Calculated properties

With DFT (LDA), we obtain for C6H18I2N2Pd [C2/m] (remark: doubtful: it includes the strain energy of another functional's geometry) a formation enthalpy of -0.4 eV per atom. Calculations on AlSb [P63/mmc] with RPA@r²SCAN (remark: doubtful: it includes the strain energy of another functional's geometry) yield a formation enthalpy of -0.1 eV per atom. Experimentally, AlSb (F-43m) has a formation enthalpy of -50.4 kJ/mol. With DFT (r2SCAN), we obtain for Sc2Ti6N [Fm-3m] (uniaxial strain ε = -1.5% along [001]) a calculated density of 4.287 g/cm^3, a mean NN distance of 2.333 Å, a shortest bond length from Ti to its first coordination sphere of 2.127 Å, a first-shell Ti bond distance (max.) of 2.164 Å and an average lateral strain of 0.671 %. With DFT (PBEsol), we obtain for K2PdNiH6 [P-3m1] a DOS within ~0.2 eV of EF of 0.106 states/eV per atom, a shear modulus (VRH average) of 15.21 GPa, a Hill-averaged Young's modulus of 38.95 GPa, a C11 of 39.48 GPa, a C12 of 14.33 GPa and a C13 of 5.29 GPa. Calculations on MgPb3S2SeTe [I4mm] (uniaxial strain ∥ [110]: +1.6%, transverse dimensions constant) with r²SCAN0 yield a computed minimum direct band gap of 2.149 eV and a median optical transition energy of 4.555 eV. With TASK, we obtain for Sb2TeO6 [Aea2] (remark: doubtful) a harmonic mean of the directional hole effective masses of 1.281 mₑ. With GFN1-xTB (tight binding), we obtain for TaAg8 [I4/mmm] an average volume per atom of 18 A^3/atom. With PET-OMat-S (machine-learned potential), we obtain for Sc2MnRu3 [P-3m1] a shear modulus (VRH average) of 70.12 GPa, a Hill-averaged Young's modulus of 182.9 GPa, a C11 of 252.1 GPa, a C12 of 110.7 GPa, a C13 of 109.7 GPa and a C33 of 236.1 GPa. Calculations on MnVSe3 [P21/m] ((001)-plane biaxial strain: +1.5%) with HSE12s yield a maximum atom-resolved spin moment of 4.257 μB. With MACE-MPA-0 (machine-learned potential), we obtain for CrCo5 [P4/mmm] a bulk modulus K of 211 GPa. Calculations on wolframite-type GaTaO4 [P2/c] (+3% biaxial strain in the (001) plane, other dimensions held) with HSE06+BSE (remark: doubtful: the k-points may have missed a band edge, or a crossing of bands) yield a binding energy of the lowest zero-momentum exciton of 0.523 eV. Calculations on spinel cadmium aluminum oxide (under 4 GPa pressure) with hybrid DFT (HSE06) yield a Poisson's ratio νH in the Hill approximation of 0.343, a longitudinal wave speed cL in a polycrystal of 7.686 km s⁻¹, a shear sound speed (polycrystalline) of 3.754 km s⁻¹ and an elastic-constant Debye temperature TD of 576.7 K. Calculations on Zn3Al4Ga [R-3m] ([1-100], [11-20] shear strain component = +1.2%) with r²SCAN+D3(BJ)+SOC yield a DOS within ~0.2 eV of EF of 0.329 states/eV per atom, an E_strain of 0.158 meV/atom and a tangential stress of 0.269 GPa. With DFT (r2SCAN), we obtain for an isolated sheet of Ge2Bi2Se5 (strained -0.5% along both in-plane axes) an ionisation energy of 5.6 eV. With MACE-MPA-0 (machine-learned potential), we obtain for Ti3MnS6 [R-3] an average volume per atom of 18 A^3/atom. With hybrid DFT (HSE06), we obtain for MnFe4Pt3Pd4 [Pmmm] (remark: not the ground state) a formation enthalpy of -0.5 eV per atom.